DFT results

With HSEsol, we obtain for Sc$_{2}$TeSe in P$\bar{6}$m2, hexagonal (+4.5% uniaxial strain along [0001]) a density of states within about 0.2 eV of the Fermi level of 0.598 states/eV per atom and a mean Fermi velocity of 3.554 10⁵ m/s.
Calculations on GeSi$_{7}$ in P3m1, trigonal (-1.5% biaxial strain in the (10-10) plane) with OFR2 yield a volume of 19.8 Å³/atom.
Calculations on In2Ga2AlP5 in I-4m2 with r²SCAN yield a density of 4.087 g/cm³, a mean distance to the nearest neighbour of 2.412 Å, a lattice constant a of 3.978 Å, a lattice constant c of 28.29 Å and a mean distance from the P site to its 4 nearest neighbours of 2.443 Å.
With LDA, we obtain for MnCd3O4 in Pmmm (on the lattice of MgCd3O4) a density of states within about 0.2 eV of the Fermi level of 0.151 states/eV per atom, a spin polarisation near the Fermi level of 85.00 % and a largest spin moment on one atom of 4.644 μB.
With r²SCAN, we obtain for SiGeO4 in Cc (+0.8% biaxial strain in the (001) plane) (remark: doubtful: two programs disagree under PBEsol) a mean distance to the nearest neighbour of 1.638 Å.
With HSE06, we obtain for full-Heusler VGaFe$_{2}$ (-1.5% biaxial strain in the (001) plane) (remark: without LO-TO splitting) a highest zone-center phonon frequency of 348 cm-1.
With vdW-DF-cx, we obtain for MgZnS2 in P3m1 (+3% uniaxial strain along [1-100]) an energy relative to the unstrained cell of 3.768 meV/atom and a uniaxial stress, positive in tension of 1.878 GPa.
Calculations on SiO$_{2}$ in P1, triclinic with HISS yield a calculated band gap of 8.59 eV. Measurements on SiO2 (phase not stated) find a band gap of 9.0 eV (indirect).
Calculations on YMgTlCl$_{6}$ in P312, trigonal with PBEsol (remark: doubtful) yield a mean electron effective mass of 1.36 m_e.
With HSE06, we obtain for RuSrO$_{3}$ in I4/mcm, tetragonal (+1% biaxial strain in the (110) plane) a net magnetic moment of 0.40 μB/atom. When unstrained RuSrO3 (orthorhombic distorted perovskite (GdFeO3 type), Pnma) is measured, the saturation moment per atom is 0.28 μB (high-field magnetization).
With SevenNet-l3i5 (machine-learned potential), we obtain for GaLaOTe$_{2}$ in Pca2$_{1}$, orthorhombic (remark: without LO-TO splitting) a highest zone-center phonon frequency of 442 cm-1.
With SOGGA, we obtain for MgGeN2 in R-3m (remark: doubtful: the cell is unstable against strain in DFT) an elastic constant C11 of 127.9 GPa, an elastic constant C12 of 43.97 GPa, an elastic constant C13 of 48.64 GPa, an elastic constant C33 of 329.0 GPa and an elastic constant C44 of -39.58 GPa.
With r2SCAN+D3(BJ), we obtain for PoGa2Se4 in I4/m (remark: without LO-TO splitting) a highest zone-center phonon frequency of 290 cm-1.
With HSE06, we obtain for Ga$_{2}$AgAsS$_{2}$ in I$\bar{4}$m2, tetragonal a highest zone-centre vibration of the computed cell of 347.1 cm⁻¹.
With PET-OMat-S (machine-learned potential), we obtain for Cd$_{2}$InTlF$_{4}$Cl$_{2}$ in I4mm, tetragonal (at 1 GPa) a volume of 21.9 Å³/atom.
With HSE06+D3(BJ), we obtain for As2OSeS in P1 (biaxial ε∥ = -1.6%, (010) plane) a calculated smallest direct gap of 1.476 eV, an energy relative to the unstrained cell of 1.452 meV/atom and a mean in-plane stress, positive in tension of -0.766 GPa.
Calculations on Al8As3N5 in I-4m2 with r²SCAN yield a density of states within about 0.4 eV of the Fermi level of 0.146 states/eV per atom and an energy of mixing from AlAs and AlN in the F-43m structure of 435.4 meV/atom.
With HSE06, we obtain for Zn$_{3}$Pt in P$\bar{6}$m2, hexagonal a density of states within about 0.2 eV of the Fermi level of 0.271 states/eV per atom and a mean Fermi velocity of 8.578 10⁵ m/s.
With LDA, we obtain for TaNbCu3In3 in P4mm a calculated band gap of 0.00 eV.
With PBEsol, we obtain for Ni$_{2}$PtMnN in P4/mmm, tetragonal a bulk modulus of 241 GPa.
With HSE06, we obtain for SnSi$_{2}$ in I$\bar{4}$m2, tetragonal (+1% biaxial strain in the (001) plane) a calculated smallest direct gap of 0.842 eV.
With PBEsol, we obtain for NiPd$_{7}$ in Fm$\bar{3}$m, cubic a bulk modulus of 203 GPa.
With MS-B86bl, we obtain for ZrAuF6 in P-1 (remark: doubtful: it includes the strain energy of another functional's geometry) a formation energy of -2.35 eV/atom.
With r²SCAN, we obtain for HfNiP in P63/mmc a resistivity times mean free path, ρλ (along c) of 11.54 10⁻¹⁶ Ω m².
Calculations on FeSbS in P2$_{1}$/c, monoclinic with PET-OMAD-S (machine-learned potential) yield a volume of 16.0 Å³/atom. In the lab, FeSbS (P21/c) shows a volume of 16.63 Å³/atom (diffraction).
With PBEsol, we obtain for TaCs2FrO4 in I-42m, tetragonal a calculated band gap of 3.20 eV.
Calculations on Nb3Pd in Pm-3n with PBEsol yield a bulk modulus of 203 GPa.
Calculations on GaRh$_{3}$ in P6$_{3}$/mmc, hexagonal with PET-MAD-S 1.6 (machine-learned potential) yield a bulk modulus of 222 GPa.
Calculations on AgBF$_{4}$ in Cmcm, orthorhombic with PET-MAD-S 1.6 (machine-learned potential) (remark: without LO-TO splitting) yield a highest zone-center phonon frequency of 1050 cm-1.
Calculations on BaGeAs$_{2}$O$_{8}$ in C2/m, monoclinic (-1% biaxial strain in the (001) plane) with HSE06 yield a volume of 14.0 Å³/atom.
With LDA, we obtain for PtCs$_{2}$F$_{4}$Cl$_{2}$ in I4/mmm, tetragonal (remark: doubtful: it includes the strain energy of another functional's geometry) a formation energy of -2.05 eV/atom.
With PBEsol, we obtain for AuCoCaGe$_{2}$ in F222, orthorhombic a density of states within about 0.4 eV of the Fermi level of 0.590 states/eV per atom, a spin polarisation near the Fermi level of -19.95 % and a largest spin moment on one atom of 1.161 μB.